Benchmark for Sr2RuH6 (Fm-3m)

### Density
| source | value | notes |
|---|---|---|
| r2SCAN+rVV10 | 4.35 g/cm³ | calculated |
| PBE | 4.23 g/cm³ | calculated |
| r2SCANh | 4.3 g/cm³ | calculated |
| PBEsol | 4.402 g/cm³ | calculated |
| r2SCAN | 4.29 g/cm³ | calculated |
| HSE06 | 4.304 g/cm³ | calculated |
| lab | 4.25 g/cm³ | fluorite-type metal lattice |

### Volume
| source | value | notes |
|---|---|---|
| rMS-RPBEl | 12.61 Å³/atom | calculated |
| r2SCAN+SOC | 12.15 Å³/atom | calculated |
| PBEsol | 11.81 Å³/atom | calculated |
| r2SCAN+D3(BJ)-ATM | 11.98 Å³/atom | calculated |
| r2SCAN | 12.15 Å³/atom | calculated |
| SevenNet-l3i5 (machine-learned potential) | 12.36 Å³/atom | calculated |
| r2SCANh | 12.11 Å³/atom | calculated |
| PBE | 12.31 Å³/atom | calculated |
| HSE06 | 12.1 Å³/atom | calculated |
| LDA | 11.45 Å³/atom | calculated |
| WC | 11.9 Å³/atom | calculated |
| SevenNet-0 (machine-learned potential) | 12.32 Å³/atom | calculated |
| PET-MAD-S 1.6+D3(BJ) (machine-learned potential) | 11.88 Å³/atom | calculated |
| PET-OMAD-S (machine-learned potential) | 11.8 Å³/atom | calculated |
| lab | 12.19 Å³/atom | diffraction |

### Lattice constant a
| source | value | notes |
|---|---|---|
| HSE06 | 7.58 Å | calculated |
| r2SCAN | 7.591 Å | calculated |
| PBEsol | 7.525 Å | calculated |
| lab | 7.6 Å | diffraction |